First-principles data

With GGA-PBEsol, we obtain for the monoclinic WSb2S(110) surface [C2/m] (9.4 Å thick film) a surface formation energy of 1.0 J m-2.
With HSE, we obtain for the (110) surface of NiCuZnAl [P4mm] (4.1 Å film) a density of states within about 0.2 eV of the Fermi energy of 0.456 states/eV per atom.
Calculations on the cubic HfCoNiIn(110) surface [F-43m] (6.6 Å thick film) with r²SCAN (remark: doubtful) yield a surface formation energy of 1.9 J m-2.
Calculations on trigonal CV2 [P-3m1] with PET-MAD-S 1.6 (machine-learned potential) yield a volume per atom of 11 Å3/atom. Experiment gives CV2 (Pbcn) a volume of 10.99 Å³/atom (diffraction).
Calculations on tetragonal YAgIn5 [P4/mmm] with PET-OMAD-S (machine-learned potential) yield a ΔEf of -0.3 eV per atom.
Calculations on a neutral Pt self-interstitial in tetragonal ScPt5Si [P4/mmm] (28-atom supercell, referenced to the pure elements) with MACE-MPA-0 (machine-learned potential) yield a defect formation enthalpy ΔHf of 2.6 eV.
Calculations on a sheet of PdNb2S6 [C2/m] (1 layer) with r2SCAN+D3(BJ) yield a ΔEf of -0.9 eV per atom.
Calculations on Br substituting for S (next to 3 Mo) in WMo3S4Te4 [P-6m2] (1 in 16) with sX-LDA yield a calculated HOMO-LUMO energy gap ΔEHL of 0.000 eV, a total spin moment per cell of 1 μ_B and a maximum site-projected spin moment of 1.103 μ_B.
With HSE, we obtain for Te substituting for Cl (site 1 of 2) in triclinic CuGaCl2I2 [P1] (1 out of 12) a substitution energy of 2.0 eV.
With r²SCAN, we obtain for monoclinic Sc2Zr2SeS5 [Pm] a density of states within about 0.4 eV of the Fermi energy of 0.263 states/eV per atom, a modulus of rigidity (Hill average) of 38.95 GPa, a Young's modulus E in the Hill approximation of 92.26 GPa, a mixing energy relative to ScZrSe3 and ScZrS3 in the P-6c2 structure of 2.704 meV per atom, a Poisson's ratio νH in the Hill approximation of 0.184 and a polycrystalline longitudinal elastic wave velocity vl of 5.144 km/s.
Calculations on the hexagonal Mn4NiAuN2(11-20) surface [P-6m2] (5.6 Å thick film) with GGA-PBEsol yield a surface formation energy of 2.0 J m-2.
Calculations on neutral antisite Se on the Hg sublattice in trigonal HgZn2Se2Te [P3m1] (24-atom supercell) with HSE yield a calculated maximum bandgap in the neighbourhood of the Fermi energy of 1.260 eV and a calculated HOMO-LUMO energy gap ΔEHL of 1.260 eV.
Calculations on orthorhombic FeCo2Ni5 [Cmmm] with HSE yield a density of states within about 0.4 eV of the Fermi energy of 0.306 states/eV per atom, a DOS spin polarization near EF of -27.31 %, a maximum site-projected spin moment of 3.346 μ_B and a mixing energy relative to Co3Ni5 and Fe3Ni5 in the Cmmm structure of -7.213 meV per atom.
Calculations on Bi substituting for Pb (site 1 of 4) in triclinic Pb7Se2Te5 [P-1] (1 out of 14) with GGA-PBEsol yield a substitution energy of 0.8 eV.
With r²SCAN, we obtain for orthorhombic Cu9Al2In [Immm] a volume per atom of 13 Å3/atom.
With HISS, we obtain for the hexagonal Sc3Pt2Sn3(10-10) surface [P-62m] (12.8 Å thick film) a calculated Eg of 0.0 eV.